Computed values

As measured, Ni (Fm-3m) has an ordered moment of 0.6 μB (for Ni, reduced to saturation at 0 K). When Ni (space group Fm-3m) is calculated with LAK, the D(E) averaged from about 0.2 eV below to about 0.2 eV above EF is 1.160 states/eV per atom, the average Fermi velocity is 3.645 10⁵ m/s, the spin polarization P close to the Fermi level is -77.79 % and the largest atomic spin magnetic moment is 0.849 μ_B.
We ran r²SCAN on Cr₃AgN (space group No. 115) and found that its D(E) averaged from about 0.4 eV below to about 0.4 eV above EF is 0.463 states/eV per atom and its largest atomic spin magnetic moment is 2.469 μ_B.
We ran PBEsol+D3(BJ) on a free-standing 2D crystal of NaGaSSe and found that its D(E) averaged from about 0.2 eV below to about 0.2 eV above EF is 1.150 states/eV per atom.
When KCl (Fm-3m) at ambient pressure is measured, the band gap is 8.5 eV. When rock-salt potassium chloride (space group No. 225) (at 4 GPa) is calculated with GW (G0W0@PBE), the theoretical minimum direct band gap is 8.557 eV.
We ran r²SCAN on WMoIrCoCu₄ (space group No. 38) and found that its maximum distance from Mo to its first-shell neighbors is 2.733 Å.
When ordered Ga₀.₇₅Al₀.₂₅As (space group No. 156) is calculated with LDA, the effective mass of electrons is 0.04 m0.
When Al₄Zr₃C₆ (space group No. 166) is calculated with r²SCAN, the E_f is -0.6 eV atom⁻¹.
We ran rigid-ion Morse (force field) on ordered Ge₀.₅Sn₀.₅O₂ (space group No. 65) and found that its V/N is 11 Å3/atom.
We ran PW91 on ordered InP₀.₅As₀.₂₅Sb₀.₂₅ (space group No. 115) ((001) plane strained biaxially by -0.75%) and found that its ΔE vs. the undeformed cell is 0.944 meV/atom and its avg. in-plane stress (+ = tension) is -0.562 GPa.
When Mg4ZnO5 (space group I4/m) is calculated with r²SCAN, the theoretical minimum direct band gap is 4.457 eV.
As measured, Ge (diamond cubic, Fd-3m) has a density of 5.323 g/cm³ (293 K). When simple cubic germanium is calculated with GGA-PBE, the lattice parameter along the a axis is 2.709 Å, the D_calc is 6.070 g/cm^3 and the ⟨dNN⟩ is 2.709 Å.
We ran rev-vdW-DF2 on ordered W₀.₅Mo₀.₅Se₃ (space group No. 38) and found that its E_f is 0.0 eV atom⁻¹.
In experiments on Mo2GaC (P63/mmc), the band gap is 0 eV (a metal, no gap). When Mo₂GaC MAX phase (space group No. 194) is calculated with r²SCAN, the theoretical bandgap energy is 0.0 eV.
We ran GGA-PBEsol on Mg₃SSeTe (space group No. 156) (remark: without LO-TO splitting) and found that its highest phonon wavenumber at q = 0 (without LO–TO splitting) is 365 cm^-1.
When Na3CuBr4 (space group P-43m) is calculated with HSEsol, the theoretical bandgap energy is 3.4 eV.
When VOTe (space group Cmmm) is calculated with GGA-PBE (remark: doubtful), the largest atomic spin magnetic moment is 1.481 μ_B.
We ran SCAN on ScGa₃C (space group No. 221) and found that its theoretical bandgap energy is 0.0 eV.
We ran GGA-PBE on Be₃ZnO₄ (space group No. 38) (+2.25% uniaxial deformation along [010]) and found that its harmonic mean of the directional hole effective masses is 1.335 m0, its ΔE vs. the undeformed cell is 2.942 meV/atom and its uniaxial normal stress (compression negative) is 5.078 GPa.
In the lab, MnRh2Sn (Fm-3m) shows a volume of 15.20 Å³/atom (diffraction). When full-Heusler MnRh₂Sn is calculated with GGA-PBEsol, the V/N is 15 Å3/atom.
When Bi₃N₅ (space group No. 44) is calculated with AM05, the theoretical bandgap energy is 0.0 eV.
We ran SCAN on SrFePbBi (space group No. 139) (remark: not the ground state) and found that its theoretical bandgap energy is 0.0 eV.
We ran rSCAN on Ca₃CSe (space group No. 221) and found that its V/N is 24 Å3/atom.
When SrTi₂GeO₆ (space group No. 123) is calculated with GGA-PBEsol (remark: doubtful), the effective mass of electrons is 0.57 m0.
When Ag₂CdGeSe₄ (space group No. 121) is calculated with HSE03, the theoretical bandgap energy is 0.5 eV.
We ran GGA-PBE on hexagonal hafnium diboride (+3% strain along [0001], no Poisson relaxation) and found that its lowest zone-center optical phonon frequency (negative if imaginary) is 411.5 cm^-1.
When W₂TiRuO₈ (space group No. 10) ((001) plane strained biaxially by +3%) is calculated with r²SCAN, the D(E) averaged from about 0.4 eV below to about 0.4 eV above EF is 0.446 states/eV per atom.
We ran rev-vdW-DF2 on Cr₂OTeI₂ (space group No. 25) and found that its E_f is -0.5 eV atom⁻¹.
Experimentally, unstrained Ni4B3 (C2/c) has a volume of 8.52 Å³/atom (diffraction). We ran GGA-PBE on monoclinic Ni₄B₃ ((100) plane strained biaxially by -2%) and found that its V/N is 8 Å3/atom.
We ran PET-OMat-S (machine-learned potential) on Cs₂PbGeI₆ (space group No. 225) ((001) plane strained biaxially by +1%) and found that its ΔE vs. the undeformed cell is 1.196 meV/atom and its avg. in-plane stress (+ = tension) is 0.391 GPa.
When InGaN2 (space group P-4m2) (+1.8% shear strain between [110] and [001]) is calculated with PET-OMat-S (machine-learned potential) (remark: without LO-TO splitting), the highest phonon wavenumber at q = 0 (without LO–TO splitting) is 590 cm^-1.
We ran LDA on InGaNSb (space group Pmc21) (-1% uniaxial strain along [001]) and found that its theoretical bandgap energy is 0.0 eV.
When LiCoOSe (space group No. 160) (at 1.5 GPa) is calculated with GGA-PBEsol, the lowest zone-center optical phonon frequency (negative if imaginary) is 187.3 cm^-1.